Within r2SCAN, the (0001) surface of hexagonal GaTe in P63/mmc is found to have a valence band maximum below the vacuum level of 5.2 eV. When GaTe (C2/m) is measured, the ionisation energy is 4.95 eV.
Within TASK, SiB6CP6 in No. 160 is found to have a calculated min. direct gap minus Eg (TASK mGGA) of 1.94 eV.
ZnTi2O in No. 63 was studied in r2SCAN, where its shear modulus G equals 86 GPa and its E-modulus equals 218 GPa.
Within r2SCAN, a (110)-oriented Ni3CoSi8 surface in No. 139 (without spin polarization) is found to have a surface energy of 1.5 J m⁻².
Al2TiGe in No. 139 was studied in LDA, where its net magnetization equals 0.0 μB/atom.
a (001)-oriented copper vanadium telluride surface in No. 111 was studied in r²SCAN+rVV10, where its surface energy equals 0.2 J m⁻².
Within HSE06, ZnSi2N2 in No. 61 is found to have a calculated VBM–CBM gap of 1.0 eV.
Within r2SCAN, a (111)-oriented Os2TaZr surface in No. 225 is found to have a surface energy of 2.4 J m⁻².
Within r2SCAN, a (10-11)-oriented Bi6Au7CoSb10 surface in No. 148 (without spin polarization) is found to have a surface energy of 0.6 J m⁻².
Within r²SCAN+rVV10, Mg2Ca3Te5 in No. 194 is found to have a shear modulus G of 28 GPa and an E-modulus of 69 GPa.
CuMn2AlO6 in P-1 was studied in r²SCAN+U, where its ΔHf equals -2.0 eV atom⁻¹.
Within r2SCAN, Ga5AlB6O18 in No. 147 is found to have a shear modulus G of 122 GPa and an E-modulus of 309 GPa.
Ga3Sc2Ho3O12 in No. 230 was studied in r2SCAN, where its shear modulus G equals 83 GPa and its E-modulus equals 215 GPa.
Within HSE06, Y4Ba3O9 in No. 155 is found to have a calculated smallest direct band-gap energy Eg,dir of 4.79 eV and a calculated band-gap energy (incl. SOC) of 4.79 eV. When Y4Ba3O9 (R3) is measured, the band gap is 5.59 eV (powder, diffuse reflectance).
Fe20Ge3B6 in No. 225 was studied in r2SCAN, where its maximum local moment m_max equals 2.66 μ_B, its magnetic polarization J equals 1.83 T, its absolute value of the spin polarization at EF equals 58 % and its ferromagnetic stabilization energy relative to the lowest competing magnetic order equals 131 meV per magnetic atom.
silicon disulfide in No. 137 was studied in HSE06+D3, where its calculated smallest direct band-gap energy Eg,dir equals 2.64 eV, its ρ equals 2.46 g/cm3 and its ΔE vs. competing phases equals 33 meV atom⁻¹. In experiments on SiS2 (orthorhombic, Ibam), the density is 2.02 g/cm³.